First-principles data

HSE gives trilithium tantalate (#139) a calculated least direct gap of 3.22 eV, a calculated band gap with spin-orbit coupling of 3.07 eV and a calculated least direct gap with spin-orbit coupling of 3.19 eV. In experiments on Li3TaO4 (alloy, Fm-3m), the smallest direct gap is 4.95 eV (diffuse reflectance) and the band gap is 4.65 eV.

HSE predicts that C13H10ClNO3S (#2) has a calculated least direct gap of 4.58 eV and a calculated band gap with spin-orbit coupling of 4.56 eV.

HSE gives AgCs5PoO2 (#123) a calculated least direct gap of 2.14 eV, a calculated band gap with spin-orbit coupling of 1.80 eV and a calculated least direct gap with spin-orbit coupling of 1.81 eV.

HSE predicts that C12H30O24Sm2 (#2) (remark: 4f levels left out) has a calculated least direct gap of 4.63 eV.

HSE gives the manganese chromium iodide MnCrI4 (#12) a calculated least direct gap of 1.74 eV.

HSE predicts that beta-La2WO6 (P212121) has a calculated least direct gap of 4.81 eV, a calculated band gap with spin-orbit coupling of 4.67 eV and a calculated least direct gap with spin-orbit coupling of 4.73 eV.

HSE gives HfTeSe (#12) a calculated least direct gap of 0.57 eV, a calculated band gap with spin-orbit coupling of 0.14 eV and a calculated least direct gap with spin-orbit coupling of 0.39 eV.

r²SCAN gives Li6AtBr5 (#12) a calculated least direct gap of 4.82 eV, a calculated band gap with spin-orbit coupling of 4.25 eV and a calculated least direct gap with spin-orbit coupling of 4.27 eV.

HSE gives RhF3 (Cmc21) a calculated least direct gap of 2.76 eV and a calculated band gap with spin-orbit coupling of 2.64 eV.

HSE predicts that the silver magnesium gallium telluride AgMg2GaTe4 (#121) has a calculated least direct gap of 2.18 eV, a calculated band gap with spin-orbit coupling of 1.94 eV and a calculated least direct gap with spin-orbit coupling of 1.94 eV.

HSE gives C8H16O5Sn (#15) a calculated least direct gap of 4.82 eV, a calculated band gap with spin-orbit coupling of 4.76 eV and a calculated least direct gap with spin-orbit coupling of 4.82 eV.

GW (G0W0 from r²SCAN) gives Ruddlesden-Popper distrontium stannate (#139) a calculated least direct gap of 5.55 eV, a quasiparticle weight at valence top of 0.77, a quasiparticle weight at conduction bottom of 0.84, a calculated band gap with spin-orbit coupling of 5.16 eV and a calculated least direct gap with spin-orbit coupling of 5.54 eV. Measurements on Sr2SnO4 (Cmce) find an optical gap of 4.6 eV (roughly, at an unstated temperature, by optical absorption).